Simulation summary

Within DFT (PBEsol), B1 PbSe is found to have a volume per atom of 28 Å³/atom. Experiment gives it a volume of 28.67 Å³/atom (298 K, diffraction).